We ran PBE0@PBE on a sheet of BN [P-6m2] (3 layers) and found that its calculated band gap is 6.44 eV. In experiments on BN (P-6m2), the optical gap is 5.83 eV (film, 1 layer, UV-vis absorption). We ran r2SCAN+D3(BJ) on In₃Ga₃Se₅Te [Cm] and found that its calculated band gap is 1.00 eV. We ran PBE on SrZn₃Cu₂ [P6/mmm] and found that its calculated band gap is 0.00 eV. When a (0001) thin film of Si₃N₄ (roughly 7 Å in thickness, outermost N sites occupied by Sb) is calculated with HSE06@PBE, the calculated band gap is 2.35 eV. When a 2D slab of 3R-MoSe₂ (4 monolayers) is calculated with LDA, the calculated band gap is 0.77 eV. In experiments on MoSe2 (R3m), the optical gap is 1.54 eV (nanostructure, 1 layer, photoluminescence). When a 2D slab of 2H-WS₂ [P6₃/mmc] (1-layer slab) is calculated with r2SCAN+rVV10, the calculated band gap is 2.02 eV. Experiment gives WS2 (2H monolayer, P63/mmc) an optical gap of 1.95 eV (monolayer, film, 280 K, photoluminescence). When MgCd₂Te₂S [Imm2] is calculated with PBE+D3(BJ), the calculated band gap is 0.87 eV. We ran HSE06@PBE on Si₃Ge₅ [P4̄3m] and found that its calculated band gap is 0.90 eV.